Simulation summary

We ran r²SCAN on Cr3Ge (Fm-3m) (-0.5% biaxial strain in the (111) plane) and found that its density of states N(E) averaged over approximately E_F ± 0.2 eV is 0.626 states/eV per atom, its average Fermi velocity is 2.395 10⁵ m/s, its spin polarisation near the Fermi level is -98.36 %, its largest atomic spin magnetic moment is 2.813 Bohr magnetons, its orbital magnetic moment μ_L of the most magnetic species is -0.003 Bohr magnetons and its strain energy per atom is 0.473 meV/atom. When GeNY3 (No. 221) is calculated with HSE, the density of states N(E) averaged over approximately E_F ± 0.2 eV is 0.449 states/eV per atom. When Ag2BaCu2EuGe4 (No. 21) (uniaxially strained by +2% along [001]) is calculated with r²SCAN (remark: doubtful), the density of states N(E) averaged over approximately E_F ± 0.2 eV is 0.532 states/eV per atom. When Au4Hf2Pd3 (No. 12) (uniaxially strained by +2.4% along [010]) is calculated with LDA, the density of states N(E) averaged over approximately E_F ± 0.2 eV is 0.344 states/eV per atom. We ran r²SCAN on Co2O3Sr (No. 65) (+2.25% shear deformation between [001] and [010]) and found that its density of states N(E) averaged over approximately E_F ± 0.2 eV is 0.410 states/eV per atom, its spin polarisation near the Fermi level is -47.70 %, its strain energy per atom is 0.381 meV/atom and its τ_shear is 0.416 GPa. When In4Ni (No. 139) is calculated with GGA-PBEsol, the density of states N(E) averaged over approximately E_F ± 0.2 eV is 0.449 states/eV per atom. When C3Cr2Lu2 (No. 12) (+1.6% equibiaxial strain in (100), other strain components zero) is calculated with r²SCAN (remark: doubtful: the average over energy may be far from the value at the Fermi level itself, and can even change the other way), the density of states N(E) averaged over approximately E_F ± 0.2 eV is 0.594 states/eV per atom. When manganese ditelluride (No. 64) (+1.6% equibiaxial strain in (001), other strain components zero) is calculated with LDA, the density of states N(E) averaged over approximately E_F ± 0.2 eV is 0.734 states/eV per atom, the spin polarisation near the Fermi level is -48.68 %, the largest atomic spin magnetic moment is 2.384 Bohr magnetons, the strain energy per atom is 3.821 meV/atom and the mean in-plane stress σ_∥ (positive = tensile) is 1.618 GPa. Measurements on unstrained MnTe2 (Pa-3) find an ordered moment of 4.28 μB (for Mn, 4 K, neutron diffraction).